Computed values

Within DFT-HSE06, Re substituting for Si in Zn2SiO4 in I-42d (1 in 4) is found to have a calculated widest gap near the Fermi level of 3.142 eV, a calculated gap between filled and empty levels of 0.674 eV, a net spin moment of the cell of 1 μB and a largest spin moment on one atom of 0.513 μB. When undoped Zn2SiO4 (willemite, R-3) is measured, the band gap is 5.4 eV.

Within DFT-HSE06, a Bi_As center in CuAsTe3 in P2_1, monoclinic (1 in 8) (remark: doubtful) is found to have a calculated widest gap near the Fermi level of 0.374 eV and a calculated gap between filled and empty levels of 0.374 eV.

Within r²SCANh, Bi substituting for P (site 1 of 3) in alpha-Zn3P2 in P42/nmc (1 in 16) is found to have a calculated widest gap near the Fermi level of 0.863 eV and a calculated gap between filled and empty levels of 0.863 eV. Measurements on undoped Zn3P2 (P42/nmc) find a band gap of 1.5 eV (300 K, direct).

Within DFT-HSE06, Pd substituting for As in CdAs2 in I4122 (6.25% Pd) is found to have a calculated widest gap near the Fermi level of 0.653 eV and a calculated gap between filled and empty levels of 0.000 eV. Experiment gives undoped CdAs2 (I4122) a band gap of 1.0 eV (approximate value, crystalline).

Within DFT-HSE06, Nb substituting for Bi in Bi4Si3O12 in I-43d (1 in 8) is found to have a calculated widest gap near the Fermi level of 2.511 eV, a calculated gap between filled and empty levels of 1.823 eV, a net spin moment of the cell of 2 μB and a largest spin moment on one atom of 1.501 μB. Experiment gives undoped Bi4Si3O12 (I-43d) an optical gap of 4.35 eV (single crystal, transmission cut-off wavelength).

Li6NCl3 in P-3m1, trigonal was studied in DSH, where its calculated widest gap near the Fermi level equals 4.394 eV and its calculated gap between filled and empty levels equals 4.394 eV.

Within DFT-HSE06, a neutral V_Zn center (site 2 of 3) in Zn3CdMg4O8 in P1, triclinic (32-atom cell) (remark: doubtful: the moment doesn't fit the electron count, so bands are partly filled on this k-mesh) is found to have a calculated widest gap near the Fermi level of 1.475 eV, a calculated gap between filled and empty levels of 0.000 eV, a net spin moment of the cell of 1 μB and a largest spin moment on one atom of 0.425 μB.

Within DFT-HSE06, an O_Cl center in SnCs2Cl4Br2 in I4/mmm, tetragonal (1 in 16) is found to have a calculated widest gap near the Fermi level of 3.130 eV, a calculated gap between filled and empty levels of 3.130 eV, a net spin moment of the cell of 1 μB and a largest spin moment on one atom of 0.811 μB.

Within DFT-HSE06, a Ru_Fe center (site 2 of 3) in Fe3NbLi4O12 in P2, monoclinic (1 in 6) (remark: not the ground state; doubtful: the run may have ended in a false, metastable or unconverged electronic or spin state) is found to have a calculated widest gap near the Fermi level of 1.018 eV, a calculated gap between filled and empty levels of 1.018 eV, a net spin moment of the cell of 16 μB and a largest spin moment on one atom of 2.791 μB.

Within DFT-r2SCAN, a Sr_Rb center in α-RbN3 (1 in 8) is found to have a calculated widest gap near the Fermi level of 4.331 eV and a calculated gap between filled and empty levels of 0.000 eV.

Within HSE12, a Se_Br center in EuHBr in P4/nmm, tetragonal (1 in 8) is found to have a calculated widest gap near the Fermi level of 1.925 eV, a calculated gap between filled and empty levels of 0.435 eV, a net spin moment of the cell of 55 μB and a largest spin moment on one atom of 6.842 μB.

Cl substituting for S (site 3 of 3) in Mg2Pb2S3Se in Pm (1 in 12) was studied in DFT-PBEsol, where its calculated widest gap near the Fermi level equals 0.607 eV and its calculated gap between filled and empty levels equals 0.000 eV.

Within GW (G₀W₀@r²SCAN), S substituting for O (site 3 of 3) in KLaTi2O6 in Amm2 (1 in 24) is found to have a calculated widest gap near the Fermi level of 3.657 eV and a calculated gap between filled and empty levels of 3.657 eV.

An In_Pb center (site 1 of 2) in Pb2ScLiO6 in R3, rhombohedral (12.5% In) was studied in DFT-r2SCAN, where its calculated widest gap near the Fermi level equals 1.494 eV and its calculated gap between filled and empty levels equals 0.000 eV.

A Cl_S center (4-fold site) in VCu3Ba2S6 in C2/c, monoclinic (1 in 12) was studied in B3PW91, where its calculated widest gap near the Fermi level equals 1.695 eV, its calculated gap between filled and empty levels equals 1.695 eV, its net spin moment of the cell equals 1 μB and its largest spin moment on one atom equals 1.071 μB.

A neutral V_Se center (4-fold site) in a sheet of ScSe2 (36-atom cell) was studied in vdW-DF3-opt2, where its calculated widest gap near the Fermi level equals 1.538 eV and its calculated gap between filled and empty levels equals 1.538 eV.

A neutral V_Y center in YLi2RbCl6 in R-3, rhombohedral (40-atom cell) was studied in DFT-PBEsol, where its calculated widest gap near the Fermi level equals 4.498 eV and its calculated gap between filled and empty levels equals 0.197 eV.

A neutral As vacancy (site 3 of 5) in GaAl7As8 in Amm2 (64-atom cell) was studied in TASK, where its calculated widest gap near the Fermi level equals 1.515 eV and its calculated gap between filled and empty levels equals 0.000 eV.

Within DFT-HSE06, As substituting for S in Rb2TaSCl5 in I4mm (1 in 4) (remark: doubtful) is found to have a calculated widest gap near the Fermi level of 1.093 eV.

cinnabar (HgS) in P3221 was studied in vdW-DF3-opt2, where its calculated widest gap near the Fermi level equals 1.250 eV and its calculated gap between filled and empty levels equals 1.250 eV. In the lab, it shows a band gap of 2.03 eV (α, direct).

Within HSE06+D3(BJ), a neutral Se vacancy (site 1 of 4) in In5Ga3Te4Se4 in Cm (48-atom cell) is found to have a calculated widest gap near the Fermi level of 0.935 eV and a calculated gap between filled and empty levels of 0.935 eV.

Within HSEsol, a neutral Ca_Co center in škáchaite (CoCaC2O6) (40-atom cell) is found to have a calculated widest gap near the Fermi level of 4.383 eV, a calculated gap between filled and empty levels of 4.383 eV, a net spin moment of the cell of 9 μB and a largest spin moment on one atom of 2.710 μB.

Within r²SCAN0, Pb2AgLiCl6 in R3, rhombohedral is found to have a calculated widest gap near the Fermi level of 5.711 eV and a calculated gap between filled and empty levels of 5.711 eV.

A Bi_Si center in SnZn2SiN4 in Pmn2_1, orthorhombic (1 in 4) was studied in optB86b-vdW, where its calculated widest gap near the Fermi level equals 0.413 eV and its calculated gap between filled and empty levels equals 0.000 eV.